Calculated properties

PBEsol+SOC predicts that PdFeOTe in Pmmn (moments aligned in the same direction) has a density of states within about 0.4 eV of the Fermi level of 0.741 states/eV per atom, a largest spin moment on one atom of 2.828 μB and a largest orbital moment on one atom, in size of 0.074 μB. DFT-PBEsol gives AuPd₄Sb in R3̄m a volume of 18.6 Å³ per atom. r2SCANh predicts that CuScS₂ in P4̄m2 (with the lattice vectors of CuInS₂) has an onset of strong absorption (10 per μm) of 2.938 eV, a reflectance at 589 nm of 23.82 %, a refractive index at 589 nm of 2.907, an extinction coefficient at 589 nm of 0.000, a refractive index at 193 nm of 2.024 and an extinction coefficient at 193 nm of 1.349. DFT-PBEsol gives KBiSTe in R3m (remark: doubtful) a hole mass (harmonic mean over directions) of 0.339 m_e. PET-OMat-S (machine-learned potential) gives LaAg₄In in Cmmm a bulk modulus of 66 GPa. PET-MAD-S 1.6 (machine-learned potential) gives CuAgAl2Te4 in Ama2 a formation energy of -0.38 eV per atom. DFT-r2SCAN gives Sc₆IrTeSe in P6̄2c a formation energy of -0.98 eV per atom. DFT-HSE06 gives Zr3GeO8 in I-42m a volume of 10.9 Å³ per atom. In the lab, Zr3GeO8 (I-42m) shows a volume of 10.91 Å³/atom (diffraction). HSEsol gives Ta2NbGa2 in P4/mbm a volume of 16.2 Å³ per atom. B1WC predicts that YBO₂Se in Cmc2₁ (+2.4% strain along the [010] axis, no transverse cell relaxation) has a calculated band gap of 3.45 eV. As measured, unstrained YBO2Se (Cmc21) has a band gap of 3.45 eV (optical). MS-PBEl predicts that CoAl6 in R-3m (spins ferromagnetic) has a calculated band gap of 0.00 eV. DFT-r2SCAN predicts that WFeNi₆ in P4/mmm (under 2.5 GPa) has a volume of 11.1 Å³ per atom. DFT-HSE06 gives B20 CrGe in P213 (-0.75% uniaxial strain along [111]) (remark: doubtful: the cell isn't fully relaxed) a calculated band gap of 0.00 eV. DFT-HSE06 predicts that Ga₃AlBSb₅ in R3m has a volume of 26.8 Å³ per atom. HSE03 gives HfTiZr4Si4 in P4/m (-2% biaxial strain in the (001) plane) a density of states within about 0.2 eV of the Fermi level of 0.737 states/eV per atom, an energy relative to the unstrained cell of 13.68 meV/atom and a mean in-plane stress, positive in tension of -6.046 GPa. DFT-r2SCAN gives MgPb₃Sn₂S₆ in P3m1 an elastic constant C33 of 96.84 GPa, an elastic constant C44 of 45.71 GPa, a Poisson's ratio (Hill average) of 0.278, a longitudinal speed of sound in a polycrystal of 4.123 km/s, a transverse speed of sound in a polycrystal of 2.286 km/s and an elastic Debye temperature of 261.4 K. HSE06+D3(BJ) predicts that NiGa2S4 in C2/m (-3% biaxial strain in the (001) plane) has a magnetic moment of 0.00 μB per atom. DFT-r2SCAN predicts that HfPt₂ in I4/mmm has a formation energy of -1.11 eV per atom. DFT-r2SCAN predicts that Ag₅PdAl₉ in R3 has a density of states within about 0.4 eV of the Fermi level of 0.248 states/eV per atom. DFT-PBEsol predicts that Mg₂PbF₆ in P3̄1m has a formation energy of -3.13 eV per atom. PET-OMat-S (machine-learned potential) gives MgZn5S4Te2 in R3 a bulk modulus of 55 GPa. PET-MAD-S 1.6 (machine-learned potential) predicts that Re₂S₂TeSe in Imm2 has a volume of 20.1 Å³ per atom. DFT-PBEsol gives a sheet of titanium disulfide (TiS₂) (strained +2% along both in-plane axes) (remark: without LO-TO splitting) a highest zone-center phonon of 369 cm⁻¹. r2SCAN+rVV10 gives AuCoO2 in P63/mmc (-2.25% uniaxial strain along [0001]) a volume of 10.7 Å³ per atom. DFT-r2SCAN gives U₂NBiSe₂ in P4̄m2 a magnetic moment of 0.93 μB per atom. DFT-PBEsol gives Nb₅Te₄ in I4/m (-1% isotropic strain within the (001) plane) a density of states within about 0.2 eV of the Fermi level of 0.601 states/eV per atom, an energy relative to the unstrained cell of 2.575 meV/atom and a mean in-plane stress, positive in tension of -1.778 GPa. DFT-PBEsol predicts that W2B3 in Cmcm has a lowest optical phonon at the zone centre (negative if imaginary) of 72.23 cm⁻¹. DFT-PBEsol predicts that calcium hexafluorotitanate (CaTiF₆) in Fm3̄m (+2% isotropic strain within the (001) plane) (remark: doubtful) has a hole mass (harmonic mean over directions) of 5.047 m_e. N12 gives KTlO in C2/m (-0.8% axial strain in the [100] direction) a volume of 23.7 Å³ per atom. Measurements on unstrained KTlO (C2/m) find a volume of 23.41 Å³/atom (diffraction). LMBJ predicts that In₈N₂AsP₃Sb₂ in C2 has an electron effective mass of 0.05 electron masses. DFT-PBEsol gives ordered Fe₃Sn₀.₅Si₀.₅ in P4/mmm (+2.4% axial strain in the [110] direction) a volume of 11.9 Å³ per atom. DFT-PBEsol predicts that Ru₂Ta₂C₃ in C2/m has a volume of 11.6 Å³ per atom.